## Rb$_{2}$InBiBr$_{6}$ [R3, no. 146]
DFT-HSE06 results
calculated band gap E$_{g}$: 2.28 eV

## CaLa$_{3}$Y$_{4}$C$_{16}$ [I4mm, no. 107]
DFT-PBEsol results
calculated band gap E$_{g}$: 0.00 eV

## La$_{12}$AgAl$_{3}$ [P4/mmm, no. 123], Ge dopant on an Al site (Ge$_{Al}$) (site 2 of 2), 1 of 6 replaced
DFT-PBEsol results
ΔE$_{sub}$: -0.93 eV

## BaSrSnTiO$_{6}$ [F-43m, no. 216]
DFT-HSE06 results
remark: doubtful: it includes the strain energy of another functional's geometry
E$_{mix}$ (ref. Ba$_{2}$SnTiO$_{6}$ and Sr$_{2}$SnTiO$_{6}$, both Fm-3m): 4.762 meV per atom

## montebrasite (LiHAlPO5)
DFT-HSE06 results
a-axis lattice constant: 5.034 angstrom
lattice constant b: 5.196 angstrom
c lattice constant: 7.055 angstrom
lab value: a = 5.18, b = 7.15, c = 5.04 Å (triclinic montebrasite, structure determination from earlier work, on the paper's own axes)

## Cu$_{2}$HgSiTe$_{3}$S [Cm, no. 8]
DFT-HSE06 results
formation energy from the elements: -0.28 eV atom⁻¹

## UAu$_{2}$Al$_{2}$(110) slab [Cmme, no. 67], 4.3 Å thick film
DFT-r2SCAN results
remark: not the ground state; doubtful: this method may have relaxed the cell to another structure than the given one
surface energy γ: 1.28 J/m^2

## ordered Zr$_{1.75}$Ti$_{0.25}$Co [C2/m, no. 12], dopants close together
EAM (force field) results
remark: doubtful: it relaxed to a cell whose proportions differ from the given one's by over 8%
pair interaction energy (negative = attractive): 0.073 eV

## CaV$_{2}$O$_{5}$ [P2$_{1}$/m, no. 11], Bi dopant on a Ca site (Bi$_{Ca}$), 1 of 4 replaced
CAM-B3LYP results
remark: doubtful
calculated largest gap near E$_{F}$: 2.384 eV

## KHS(100) slab [Cmcm, no. 63], 4.6 Å thick film
DFT-PBEsol results
surface energy γ: 0.18 J/m^2

## La3Ti2N6, (101) film, about 8 Å thick (on the ordered crystal's own axes), with Cr for the outermost Ti
DFT-PBEsol results
WF: 3.50 eV

## LaAu$_{2}$ZnGa [I-4m2, no. 119]
r2SCAN+rVV10 results
mean density of states in a window of roughly ±0.4 eV centred on E$_{F}$: 0.565 states/eV per atom

## SiO$_{2}$ [C2/m, no. 12], H dopant on an O site (H$_{O}$) (site 4 of 8), 1 of 24 replaced
vdW-DF2 results
total spin magnetic moment of the cell: 1 μB
largest local spin magnetic moment μ$_{spin}$: 0.188 μB

## V$_{2}$MoGe$_{6}$ [C222, no. 21]
MACE-MPA-0 (machine-learned potential) results
bulk elastic modulus: 155 GPa

## Ca$_{5}$Bi$_{3}$ [P6$_{3}$/mcm, no. 193], Ge dopant on a Bi site (Ge$_{Bi}$), 1 of 12 replaced
DFT-HSE06 results
mean density of states in a window of roughly ±0.4 eV centred on E$_{F}$: 0.211 states/eV per atom

## Y4CSn2 [I4/mmm], neutral Y vacancy (10-fold site), 35-atom cell, from the pure elements
MACE-MPA-0 (machine-learned potential) results
formation energy: 2.97 eV